Computed values

compound  space group  system  functional  remark  volume [Å³ per atom]  experiment
BaB2ZrS3O3  P1, #1  -  r2SCAN+rVV10  -  17.5  -
Hf2C  P-31m, #162  -  SG4  -  15.8  -
TaMoN  P4/nmm  -  PBEsol  -  12.1  volume = 12.34 Å³/atom (diffraction)
Sr2Ca2Bi2S  I4/mmm, #139  uniaxial [001] strain of -1.5%  PET-MAD-S 1.6 (machine-learned potential)  -  34.0  -
Sc4AsSb2Bi  P2/m  -  PET-OMAD-S (machine-learned potential)  -  23.7  -
silver aluminum disulfide (AgAlS2)  R-3m, #166  -  r2SCAN  -  19.7  AgAlS2 (P3m1): volume = 18.14 Å³/atom (diffraction)
Ge2MnSe4  R-3m, #166  -  r2SCAN+rVV10  -  21.9  -
lead hafnium oxide (PbHfO3)  C2/m, #12  -  r2SCAN+rVV10  -  15.0  PbHfO3 (Pbam): volume = 14.10 Å³/atom (100 K, diffraction)
ZrPtSSe3  Pm, #6  -  GFN1-xTB (tight binding)  doubtful: it relaxed to a cell whose proportions differ from the given one's by over 8%  21.2  -
MgZn4S5  I-4  -  PET-OMAD-S (machine-learned potential)  -  19.9  -
SbSeCl  C2/m, #12  -  LDA  -  26.4  -
ZrMoW4  F-43m, #216  -  PET-OMAD-S (machine-learned potential)  -  17.2  -
InSc3Ag2  P4/mmm, #123  -  PET-MAD-S 1.6 (machine-learned potential)  -  20.8  -
CdInGaSe2Te2  C2, #5  uniaxial [001] strain of +2.4%  AM05  -  31.2  -
orthorhombic tridymite (silicon(IV) oxide)  C2221, #20  uniaxial [100] strain of +0.8%  PET-OMAD-S+D3(BJ) (machine-learned potential)  -  14.5  unstrained SiO2 (C2221): volume = 15.08 Å³/atom (diffraction)
In6P3AsSb2  P3m1, #156  -  HISS  -  28.5  -
AgGaCl3Br  P1, #1  -  HISS  -  33.1  -
ordered In0.75Al0.25Sb0.25P0.75  Pmm2, #25  -  r2SCAN  -  26.5  -
arsenopyrite-type iridium dinitride  -  (010) biaxial strain, ε = +1.2%  HSE06  -  9.2  -
Mg2Y3Sc  P4/mmm, #123  uniaxial [100] strain of +3%  MS-PBEl  -  28.8  -
tantalum(V) oxide (Ta2O5)  Pmmn, #59  -  optPBE-vdW  -  14.2  Ta2O5 (Pmmm): volume = 12.73 Å³/atom (diffraction)
Ti2V3C4  C2/m, #12  at a pressure of 8 GPa  HSE06  -  9.7  -
disodium disulfide (NaS)  R3m, #160  -  r2SCAN  -  22.3  NaS (R-3m): volume = 26.23 Å³/atom (diffraction)
AgAlSe2  P3m1  +1% uniaxial strain along [1-100]  HSE06  -  21.5  unstrained AgAlSe2 (I-42d): volume = 23.83 Å³/atom (diffraction)
BaPd2Sb  R-3m, #166  -  revTPSS  -  25.1  -
NbMo3Pd8  C2/m  -  r2SCAN  -  15.0  -
RbGaF4  P4/mmm  -  r2SCAN  doubtful: two programs disagree under PBEsol  15.4  -
Cs3CdH5  I4/mcm  -  r2SCAN  -  24.8  -
CuAgAl2C2O2Cl8  P1, #1  uniaxial [010] strain of -0.75%  PET-OMat-S+D3(BJ) (machine-learned potential)  -  23.7  -
indium antimony telluride (In3SbTe2)  Immm, #71  at a pressure of 2 GPa  PET-OMat-S (machine-learned potential)  -  29.1  -
ordered Ge0.5Sn0.5O2  Pmmm, #47  -  rigid-ion Morse (force field)  -  10.7  -
Hf4SbC2As  P-6m2, #187  -  MACE-MPA-0 (machine-learned potential)  -  16.6  -